First-principles data

Calculations on ruthenium dioxide [C2/m, No. 12] (-0.5% biaxial strain in the (001) plane) with PBEsol yield a density of states within about 0.2 eV of the Fermi energy of 0.534 states/eV per atom, a strain energy E_s of 0.470 meV/atom and an average of the two in-plane principal stresses (tension taken as positive) of -1.121 GPa.
Calculations on BiMnCsCl6 [P312, No. 149] with LDA yield an atomic volume of 31.5 Å³ per atom.
With LDA, we obtain for Pb3SnMgTe5 [R3m] (-3% uniaxial strain along [11-20], other dimensions held) a calculated direct band gap of 0.582 eV.
With HSE06, we obtain for Sn4Au2Cu [R-3m, No. 166] a calculated energy gap of 0.00 eV.
With PBEsol, we obtain for Ag3GeS4 [Pmn2_1, No. 31] (-1% uniaxial strain along [001]) a spectral reflectance at 589 nm of 18.93 %, a n at 589 nm of 2.498, an optical extinction coefficient at a wavelength of 589 nm of 0.298, a n at 193 nm of 2.213 and an optical extinction coefficient at a wavelength of 193 nm of 1.586.
With r2SCAN, we obtain for Rh5Ge [C2/m, No. 12] (-1.5% biaxial strain in the (001) plane) a density of states within about 0.2 eV of the Fermi energy of 1.091 states/eV per atom, a strain energy E_s of 10.01 meV/atom and an average of the two in-plane principal stresses (tension taken as positive) of -7.985 GPa.
With rVV10, we obtain for IrFe4Ti [F-43m, No. 216] a polycrystalline longitudinal elastic wave velocity v_l of 5.654 km/s, a v_t (polycrystal) of 3.109 km/s and a Debye temperature (elastic) of 443.3 K.
Calculations on ordered PtSe1.6Te0.4 [P3m1, No. 156] with r2SCAN+rVV10 yield a density of states within about 0.4 eV of the Fermi energy of 0.283 states/eV per atom.
Calculations on LaCoO3 [R-3c] (-0.5% biaxial strain in the (0001) plane) with r2SCAN yield a strain energy E_s of 0.729 meV/atom and an average of the two in-plane principal stresses (tension taken as positive) of -1.863 GPa.
Calculations on Cu2AgCo2 [R-3m, No. 166] with r2SCAN yield a net magnetic moment μ of 0.72 Bohr magnetons per atom.
Calculations on In4CdP4S [R3m, No. 160] (+2% biaxial strain in the (0001) plane, other dimensions held) with PBEsol yield an electron effective mass of 0.04 mₑ.
Calculations on ordered In0.25Sc0.75N [R3m, No. 160] (+2.4% biaxial strain in the (0001) plane) with evGW0@r2SCAN yield a calculated energy gap of 2.54 eV.
With HSE06, we obtain for CoYC [P4_2/mmc, No. 131] (remark: doubtful) a single-crystal elastic constant C11 of 242.4 GPa, a single-crystal elastic constant C12 of 29.93 GPa, a single-crystal elastic constant C13 of 57.93 GPa, a single-crystal elastic constant C33 of 210.7 GPa and a single-crystal elastic constant C44 of 42.32 GPa.
Measurements on CuCrO2 (R-3m) find an ordered moment of 2.8 μB (for Cr, give or take 0.2, the largest moment of an elliptical helix, at 5 K, by neutron diffraction, on a single crystal). Calculations on cuprous chromite [P6_3/mmc, No. 194] (spins parallel) with DD-PBE0 yield a largest local spin magnetic moment μ_spin of 2.862 μB.
With SevenNet-0 (machine-learned potential), we obtain for La6GeSb2 [Amm2, No. 38] (remark: doubtful) a formation energy of -0.83 eV atom⁻¹.
Calculations on ordered Mg0.25Cd0.75Te [Fmm2, No. 42] with DD-RSH-CAM yield a calculated energy gap of 2.09 eV.
Calculations on Li3CuCl4 [R3m] with DD-r2SCANH yield a calculated energy gap of 5.44 eV.
Calculations on scandium chloride [Pmmn, No. 59] with DSH yield a calculated direct band gap of 6.414 eV and a median photon energy hν for optical transitions of 12.17 eV.
Calculations on CoRh4 [I4/m] with HSE06 yield a v_t (polycrystal) of 3.155 km/s and a Debye temperature (elastic) of 439.6 K.
With BEEF-vdW, we obtain for Ni3Pt5 [R-3m, No. 166] a spin polarisation of the electronic states near the Fermi level of -64.26 % and a largest local spin magnetic moment μ_spin of 0.860 μB.
With HSE06, we obtain for La2S2HF [P-6m2, No. 187] (on the lattice of La2Se2HF) an average nearest-neighbor distance ⟨d_NN⟩ of 2.647 Å and an average S-site bond length (12 nearest neighbors) of 3.150 Å.
With r2SCAN, we obtain for Zr4AsSe5 [C2/m] (+2.4% biaxial strain in the (001) plane, other dimensions held) an average nearest-neighbor distance ⟨d_NN⟩ of 2.719 Å, a shortest Zr nearest-neighbour distance of 2.682 Å and a maximum first-shell Zr–neighbour separation r_max of 2.827 Å.
Calculations on InHgSbSe [R3m, No. 160] (on the lattice of CdInSbSe) with PBEsol yield an average nearest-neighbor distance ⟨d_NN⟩ of 2.676 Å and an average Hg-site bond length (4 nearest neighbors) of 2.746 Å.
With r2SCAN+rVV10, we obtain for Sn2C3 [Imm2, No. 44] an atomic volume of 13.5 Å³ per atom.